We ran DFT-PBE on an ultrathin sheet of TiSTe (uniaxial strain of -0.75% in the sheet plane, transverse to the shortest primitive vector) and found that its DOS within ~0.2 eV of E_F is 0.305 states/eV per atom.
We ran DFT-PBE on AuFeB₈ in C2/m, No. 12 (remark: doubtful) and found that its DOS within ~0.2 eV of E_F is 0.305 states/eV per atom.
We ran DFT (LDA) on CoMoSi in P6̄2m, No. 189 and found that its DOS within ~0.2 eV of E_F is 1.154 states/eV per atom.
When MoNbSSe₃ in P3m1, No. 156 is calculated with r²SCAN+rVV10, the DOS within ~0.2 eV of E_F is 0.440 states/eV per atom.
When fluorite-type terbium dihydride is calculated with LAK (remark: not the ground state; doubtful: the cells may differ in a second way, such as a distortion that only some of them made, so their differences needn't come from the stated change), the DOS within ~0.2 eV of E_F is 2.560 states/eV per atom.
When FeCo (Pm-3m) at ambient pressure is measured, the ordered moment is 2.9 μB (for Fe, ordered alloy, neutron diffraction and magnetometer). We ran DFT-PBE on α′-FeCo (P = 5 GPa) and found that its DOS within ~0.2 eV of E_F is 0.739 states/eV per atom, its avg. Fermi velocity v_F is 3.772 10⁵ m/s, its spin polarisation near the Fermi level is -57.59 %, its highest spin moment of any atom is 2.755 μB, its polarization-averaged intraband plasma energy is 6.399 eV and its (ρλ)_avg over directions is 7.374 10⁻¹⁶ Ω m².
Experiment gives unstrained Ni3Al (cubic Cu3Au type (L1_2), Pm-3m) an ordered moment of 0.075 μB (for Ni, magnetisation). We ran DFT-PBE on L12 trinickel aluminide (+0.8% uniaxial deformation along [001]) and found that its DOS within ~0.2 eV of E_F is 0.879 states/eV per atom, its avg. Fermi velocity v_F is 2.402 10⁵ m/s, its spin polarisation near the Fermi level is -38.77 % and its highest spin moment of any atom is 0.247 μB.
We ran optB88-vdW on NaCuF2 in P4/mmm (remark: doubtful) and found that its DOS within ~0.2 eV of E_F is 0.271 states/eV per atom.
When an ultrathin sheet of MoZrP₂Cl₂ is calculated with DFT-r2SCAN, the DOS within ~0.2 eV of E_F is 0.638 states/eV per atom and the in-plane ⟨Y_2D⟩ is 45.99 N/m.
When ZrCoP₂ in P4/nmm, No. 129 is calculated with revPBE, the DOS within ~0.2 eV of E_F is 0.632 states/eV per atom.
We ran DFT-PBE on Ir₂Sr₂O₅ in P4/mmm, No. 123 and found that its DOS within ~0.2 eV of E_F is 0.651 states/eV per atom, its spin polarisation near the Fermi level is -25.25 % and its highest spin moment of any atom is 0.625 μB.
When NbLiSe₃ in R3̄c, No. 167 (P = 1 GPa) is calculated with vdW-DF-cx, the DOS within ~0.2 eV of E_F is 0.160 states/eV per atom.
We ran DFT-PBE on Mn3Zn2In in P4/mmm and found that its DOS within ~0.2 eV of E_F is 0.714 states/eV per atom, its spin polarisation near the Fermi level is -47.11 % and its highest spin moment of any atom is 3.102 μB.
In the lab, TaN (hcp) shows a Young's modulus of 575.6 GPa. When tantalum nitride (TaN) in P6₃/mmc, No. 194 is calculated with DFT-PBE, the DOS within ~0.2 eV of E_F is 0.170 states/eV per atom, the avg. Fermi velocity v_F is 4.088 10⁵ m/s, the isotropic shear modulus μ (Hill approximation) is 214.2 GPa, the VRH Young's modulus is 530.4 GPa, the elastic tensor component C11 is 637.8 GPa and the elastic tensor component C12 is 223.4 GPa.
We ran PBE+SOC on a sheet of NiSe (+1% biaxial strain in its plane) and found that its DOS within ~0.2 eV of E_F is 1.233 states/eV per atom.
When ordered Hf₀.₅Zr₀.₅N in P6̄m2, No. 187 (+0.5% uniaxial deformation along [11̄00]) is calculated with WC, the DOS within ~0.2 eV of E_F is 0.261 states/eV per atom.
We ran DFT-PBE on TiCoNiSi6 in P3m1 (remark: doubtful: the average over energy may be far from the value at the Fermi level itself, and can even change the other way) and found that its DOS within ~0.2 eV of E_F is 0.251 states/eV per atom.
We ran PBE+D3 on Pb₂CGe in P3m1, No. 156 (remark: doubtful) and found that its DOS within ~0.2 eV of E_F is 0.348 states/eV per atom and its avg. Fermi velocity v_F is 4.230 10⁵ m/s.
We ran DFT-PBE on In₂FeRu in P4/mmm, No. 123 (P = 6 GPa) and found that its DOS within ~0.2 eV of E_F is 1.128 states/eV per atom, its avg. Fermi velocity v_F is 2.642 10⁵ m/s, its spin polarisation near the Fermi level is -71.15 % and its highest spin moment of any atom is 2.026 μB.
When aluminum antimonide (AlSb) in P6₃/mmc, No. 194 is calculated with PBE+D4, the DOS within ~0.2 eV of E_F is 0.363 states/eV per atom, the avg. Fermi velocity v_F is 8.339 10⁵ m/s and the E − E_WZ is 98.75 meV atom⁻¹.
We ran DFT-r2SCAN on NbMoN₂ in I4₁/amd, No. 141 and found that its DOS within ~0.2 eV of E_F is 0.573 states/eV per atom.
When Nb₂SrBaO₆ in P4/mmm, No. 123 is calculated with DFT-r2SCAN, the DOS within ~0.2 eV of E_F is 0.248 states/eV per atom.
When CsCl-type RhAl is calculated with SCAN (remark: doubtful), the DOS within ~0.2 eV of E_F is 0.221 states/eV per atom and the avg. Fermi velocity v_F is 6.153 10⁵ m/s.
We ran DFT-PBEsol on Li2ScTa in Pmm2 (+1.5% uniaxial strain along [100]) (remark: doubtful: the average over energy may be far from the value at the Fermi level itself, and can even change the other way) and found that its DOS within ~0.2 eV of E_F is 0.797 states/eV per atom.